1. V₂ScLuO₈ [I4̄m2, no. 119]: DFT-PBEsol bulk modulus B 152 GPa
2. HfLa₂MgO₆ [R3, no. 146]: DFT-PBEsol V/N 12.9 Å^3/atom
3. Pt₃RhHf₂ [P4mm, no. 99], keeping the Hf₂RhAu₃ lattice: DFT-r2SCAN (remark: without LO-TO splitting) highest phonon wavenumber at q = 0 (without LO–TO splitting) 159 cm^-1
4. WSiGe [P3₂12, no. 153], keeping the TaSiGe lattice: DFT-r2SCAN nearest-neighbor distance averaged over all atoms 2.619 angstrom, W-site bond length averaged over the 10 nearest neighbours 2.740 angstrom
5. ramsdellite TiO₂ [Pnma, no. 62], under 20 GPa pressure: HISS (remark: without LO-TO splitting) highest phonon wavenumber at q = 0 (without LO–TO splitting) 905 cm^-1; vs experiment: TiO2 (rutile, P42/mnm) at ambient pressure: highest zone-centre phonon 826 cm⁻¹ (single crystal, B2g mode)
6. SnCu₂Y [Fm3̄m, no. 225]: r2SCAN+SOC E_f -0.37 eV atom⁻¹
7. OsVLiSi [F4̄3m, no. 216]: DFT (LDA) V/N 12.1 Å^3/atom
8. CuO [P4₂/mmc, no. 131], biaxial ε_∥ = +3%, (100) plane: PET-MAD-S 1.6 (machine-learned potential) (remark: without LO-TO splitting) highest phonon wavenumber at q = 0 (without LO–TO splitting) 493 cm^-1; vs experiment: unstrained CuO (monoclinic (tenorite), C2/c): highest zone-centre phonon 625 cm⁻¹ (powder, 300 K, Raman spectroscopy)
9. ZnHgCd₂STe₃ [Amm2, no. 38]: DFT-PBEsol E_f -0.33 eV atom⁻¹
10. GaAlIn₄P₂As₄ [Cm, no. 8], biaxial ε_∥ = -0.75%, (001) plane: DFT-HSE06 calculated band gap 1.01 eV
11. SnFe₂Ge [Fm3̄m, no. 225]: mBEEF V/N 13.2 Å^3/atom
12. SnCu₄Sb [R3̄m, no. 166]: DFT-PBEsol arithmetic mean of the Voigt and Reuss shear moduli 10.44 GPa, Young's modulus E in the Hill approximation 30.31 GPa, in-plane Drude plasma frequency 6.815 eV, c-axis Drude plasma frequency 6.664 eV, resistivity–mean free path product in the basal plane 10.12 10⁻¹⁶ Ω m², out-of-plane (c-axis) ρλ product 9.921 10⁻¹⁶ Ω m²
13. rock-salt CdS [Fm-3m], +3% biaxial strain in the (111) plane: TM V/N 20.6 Å^3/atom; vs experiment: unstrained CdS (F-43m): volume 24.81 Å³/atom (diffraction)
14. GaZn₂Rh₄Hf [P4/mmm, no. 123]: DFT-PBEsol E_f -0.75 eV atom⁻¹
15. Al₃BN₄ [P4̄3m, no. 215]: DFT-HSE06 E_f -1.21 eV atom⁻¹
16. AuTa [Cmme, no. 67]: DFT-r2SCAN room-temperature resistivity 16.6 micro-ohm cm
17. LaAgAu2 [I4/mmm]: r2SCAN+SOC near-Fermi-level density of states (DOS, window half-width ≈ 0.2 eV) 0.420 states/eV per atom, ⟨v_F⟩ 6.059 10⁵ m/s
18. L12 Pt₃Zr [Pm3̄m, no. 221]: r2SCAN+SOC calculated band gap 0.00 eV
19. MoTi₂ [I4/mmm, no. 139]: DFT-r2SCAN lowest Γ-point phonon frequency excluding acoustic modes (imaginary reported as negative) 142.8 cm^-1
20. Zn₈SeTe₇ [P3m1, no. 156], biaxial ε_∥ = -1%, (101̄0) plane: DFT-PBEsol total energy per atom referenced to zero strain 1.652 meV per atom, mean in-plane stress σ_∥ (positive = tensile) -0.981 GPa
21. V₃S₂ [I4/mmm, no. 139], under 1.5 GPa pressure: r2SCAN+D3(BJ) calculated band gap 0.00 eV
22. Ca₂Sr₆N₄Se [R3m, no. 160], biaxial ε_∥ = +1.6%, (0001) plane: DFT-HSE06 relative change in the (0001) interplanar spacing -1.110 %
23. Al₅N₂SbP₂ [Cm, no. 8]: DFT-r2SCAN E_f -0.70 eV atom⁻¹
24. LuZnNO [P4/mmm]: DFT-HSE06 (remark: without LO-TO splitting) highest phonon wavenumber at q = 0 (without LO–TO splitting) 578 cm^-1
25. AuZr₂As₄ [P4̄m2, no. 115]: DFT-PBEsol near-Fermi-level density of states (DOS, window half-width ≈ 0.2 eV) 0.254 states/eV per atom, arithmetic mean of the Voigt and Reuss shear moduli 53.17 GPa, Young's modulus E in the Hill approximation 139.1 GPa, elastic tensor component C11 187.6 GPa, elastic tensor component C12 98.40 GPa, elastic tensor component C13 89.01 GPa
26. NaSbS₂ [Pm, no. 6]: r2SCAN+rVV10 V/N 23.5 Å^3/atom; vs experiment: NaSbS2 (P-1): volume 23.95 Å³/atom (diffraction)
27. MgZr3 [I4/mmm], +1.5% biaxial strain in the (001) plane, other dimensions held: PET-MAD-S 1.6 (machine-learned potential) lowest Γ-point phonon frequency excluding acoustic modes (imaginary reported as negative) 89.08 cm^-1
28. TeO3 [R-3c]: DFT-r2SCAN a-axis lattice constant 4.936 angstrom, unit-cell parameter c 13.06 angstrom, mass density 6.349 g/cc, nearest-neighbor distance averaged over all atoms 1.914 angstrom, min. NN distance for Te 1.914 angstrom; vs experiment: a = 4.908, c = 13.061 Å (diffraction), density 5.07 g/cm³
29. ZrTe [P-6m2]: WC V/N 23.8 Å^3/atom; vs experiment: volume 23.68 Å³/atom (diffraction)
30. AgK₂F₅ [P4/mmm, no. 123]: DFT-HSE06 (remark: doubtful: it relaxed to a cell whose proportions differ from the given one's by over 8%) elastic tensor component C11 35.87 GPa, elastic tensor component C12 5.86 GPa, elastic tensor component C13 6.54 GPa, elastic tensor component C33 69.12 GPa, elastic tensor component C44 -17.20 GPa, maximum zone-centre phonon frequency ω_max of the modelled cell 569.2 cm^-1
31. PbSr₄S₅ [I4/mmm, no. 139]: PET-MAD-S 1.6 (machine-learned potential) (remark: without LO-TO splitting) highest phonon wavenumber at q = 0 (without LO–TO splitting) 264 cm^-1
32. CoY₆O₁₂ [R3̄, no. 148], keeping the Sc₆CoO₁₂ lattice: DFT-HSE06 (remark: doubtful: the run may have ended in a false, metastable or unconverged electronic or spin state) highest spin magnetic moment among all atomic sites 1.742 μB